Computed values

compound, space group, system, experiment, method, remark, result
ordered Cd0.5Zn0.5S, P3m1, -, -, PBE0, -, calculated largest gap near E_F 3.076 eV; calculated energy of the lowest unoccupied state relative to the highest occupied state 3.076 eV
MgSnGe2O4, Amm2, -, -, r2SCAN, -, electron effective mass m* 0.52 m0
FeTeS, Pmn21, -, -, r2SCAN, -, calculated minimum direct band gap 0.931 eV
hexagonal MoP(11-20) slab, -, 9.6 Å thick, -, PBE, doubtful: it includes the strain energy of another functional's geometry, specific surface energy 2.42 J/m²
Zr2MoW3N6, Cm, -, -, PET-MAD-S 1.6 (machine-learned potential), -, atomic volume 10.8 Å^3/atom
V3SnO8, Immm, -, -, CHGNet 0.3.0 (machine-learned potential), -, highest Gamma-point phonon wavenumber of the calculated cell 652.2 cm^-1; ΔH_mix relative to VO2 (P42/mnm) and SnO2 (P42/mnm) -4.623 meV/atom
LuCuS2(11-20) slab, P3m1, 5.7 Å thick, -, PET-OMAD-S (machine-learned potential), -, specific surface energy 0.79 J/m²
D022 VAl3(100) slab, -, 7.5 Å thick, -, r2SCAN, -, density of states within about 0.2 eV of the Fermi energy 0.461 states/eV per atom; spin polarisation near the Fermi level -28.06 %; maximum local spin moment 1.584 Bohr magnetons
PbMnO4, Cmmm, "subjected to -1.2% equibiaxial strain parallel to (001), a {001} plane of the underlying tetragonal lattice", -, PBE, -, calculated energy of the lowest unoccupied state relative to the highest occupied state 0.000 eV
α-quartz SiO2, P3121, -, volume = 12.62 Å³/atom (diffraction), SevenNet-0+D3(BJ) (machine-learned potential), -, atomic volume 12.6 Å^3/atom
Mg3ZnCd2Te6(010) slab, Cm, 13.6 Å thick, -, HSE06@PBE, -, electron affinity (EA) 3.45 eV
Al2PAs, Pmn21, -, -, PBEsol, -, lowest optical phonon frequency at Γ (imaginary shown as negative) 86.29 cm^-1
L12 Fe3Pt, Pm-3m, "neutral Fe vacancy (site 1 of 2), 32-atom cell, Fe-rich", -, MACE-MPA-0 (machine-learned potential), -, ΔE_f 1.43 eV
CrSi2-type TaGe2, -, -, volume = 15.79 Å³/atom (diffraction), SevenNet-l3i5 (machine-learned potential), -, atomic volume 16.4 Å^3/atom
epsilon-TaN, P-62m, -, volume = 11.34 Å³/atom (diffraction), MACE-MPA-0 (machine-learned potential), -, atomic volume 11.2 Å^3/atom
ordered Hf0.75Zr0.25O2, I-42m, "neutral vacant Hf site (Va_Hf) (site 1 of 2), periodic cell with 24 atoms", -, PBE, -, mean radial displacement of the defect's first coordination shell (positive outward) 0.129 Å; maximum displacement of a host atom from its unrelaxed position 0.184 Å
HfReS2Te2, Imm2, -, -, PBE, -, unit cell dimension a 6.893 Å; unit-cell edge length b 8.157 Å; cell parameter along the c axis 10.70 Å; volumetric mass density 7.554 g/cm3; mean nearest-neighbour (NN) spacing 2.547 Å; shortest interatomic distance 2.396 Å
HfTi2Nb3C3N3, Cm, -, -, MACE-MPA-0 (machine-learned potential), -, atomic volume 10.9 Å^3/atom
Ti4SnGeO12, C222, -, -, AM05, -, formation energy -2.50 eV per atom
TaVC2(110) slab, P4/mmm, 6.5 Å thick, -, r2SCAN, -, calculated band gap E_g 0.00 eV
La2BiO2, I4/mmm, "neutral vacant La site (Va_La), periodic cell with 25 atoms", -, r2SCAN, -, mean radial displacement of the defect's first coordination shell (positive outward) 0.197 Å; maximum displacement of a host atom from its unrelaxed position 0.756 Å
ScSb3Se2Te4, Pm, "two-dimensional (2D) nanosheet, 2L", -, PBE+D3(BJ), -, cleaving energy 0.47 J/m²
ordered MoS1.5Se0.5, Pm, "two-dimensional (2D) nanosheet, 2L", "MoS1.5Se0.5 (alloy, P63/mmc): optical gap = 1.79 eV (1 layer, photoluminescence)", HSE06@PBE, -, calculated band gap E_g 1.56 eV
Ruddlesden–Popper Cs2CdCl4, I4/mmm, -, volume = 33.36 Å³/atom (diffraction), PBE, -, atomic volume 35.4 Å^3/atom
Ta5MoC6, C2/m, "(100) surface, 14.1 Å film", -, r2SCAN, -, calculated band gap E_g 0.00 eV
Ru, Fm-3m, "Au substitutional (Au_Ru), 1 in every 27 substituted", -, r2SCAN, -, density of states within about 0.4 eV of the Fermi energy 0.977 states/eV per atom
CsCl-type RuAl, -, -, formation enthalpy = -0.5649 eV/atom (calorimetry), PBE, -, formation energy -0.65 eV per atom
Li2IrReO6, R-3, -, -, LDA, doubtful: it includes the strain energy of another functional's geometry, formation energy -1.89 eV per atom
thortveitite-type In2Ge2O7, C2/m, "(110) surface, 16.0 Å film", -, PBE, -, mean nearest-neighbour (NN) spacing 1.843 Å; separation of the film's two opposite outermost atomic planes 15.28 Å; shortest interatomic distance 1.738 Å
TaW, Cmmm, "(100) surface, 6.4 Å film", -, PBE, -, work function φ 3.97 eV
Cu3Au-type HfRh3, -, -, -, PBE, -, density of states within about 0.4 eV of the Fermi energy 0.919 states/eV per atom
Re18SeN5, P1, closely spaced dopants, -, PBEsol, -, density of states within about 0.4 eV of the Fermi energy 0.440 states/eV per atom